{"compound": "Cu2GaO4", "space_group": "Imma", "method": "r2SCAN+U+rVV10", "energy of formation [eV per atom]": -1.17}
{"compound": "Ba4Tc3O12", "space_group": "R-3m", "method": "DFT-PBEsol", "energy of formation [eV per atom]": -2.25}
{"compound": "AlBN2", "space_group": "R-3m", "method": "DFT-r2SCAN", "energy of formation [eV per atom]": -1.14}
{"compound": "Li2BiIO5", "space_group": "P4mm", "method": "DFT-r2SCAN", "energy of formation [eV per atom]": -1.10}
{"compound": "ZnFeAl2Te6", "space_group": "P2", "method": "r2SCAN+rVV10", "energy of formation [eV per atom]": -0.36}
{"compound": "CuAu2O4", "space_group": "Cmmm", "method": "DFT-r2SCAN", "energy of formation [eV per atom]": -0.27}
{"compound": "Cu2Mg2O3", "space_group": "P222", "system": "NSP calculation", "method": "DFT-r2SCAN", "energy of formation [eV per atom]": -1.86}
{"compound": "trinickel tellurate (Ni3TeO6)", "space_group": "R3", "method": "r2SCAN+U", "energy of formation [eV per atom]": -1.26, "lab value": "formation enthalpy -1265 kJ/mol (powder, 298 K, transpiration vapour pressure)"}
{"compound": "Ca3TiO5", "space_group": "R-3m", "method": "DFT-r2SCAN", "energy of formation [eV per atom]": -3.19}
{"compound": "Ca2NiRh5B2", "space_group": "P4/mbm", "method": "DFT-PBEsol", "energy of formation [eV per atom]": -0.41}
{"compound": "Nb3Mo2C", "space_group": "C2/m", "method": "DFT-r2SCAN", "energy of formation [eV per atom]": -0.32}
{"compound": "CoPd9Tl2As2", "space_group": "Cmm2", "method": "DFT-r2SCAN", "energy of formation [eV per atom]": -0.28}
{"compound": "Be8Ni9Cr13Sn2O40", "space_group": "P-1", "method": "DFT-r2SCAN", "energy of formation [eV per atom]": -2.12}
{"compound": "Cu2Mg3O5", "space_group": "C2/m", "method": "r2SCAN+U", "energy of formation [eV per atom]": -2.12}
{"compound": "Ir5O8", "space_group": "P-1", "system": "no spin", "method": "DFT-r2SCAN", "energy of formation [eV per atom]": -0.70}
{"compound": "Sb4Si2Te13", "space_group": "P2", "system": "NSP calculation", "method": "r2SCAN+rVV10", "energy of formation [eV per atom]": -0.07}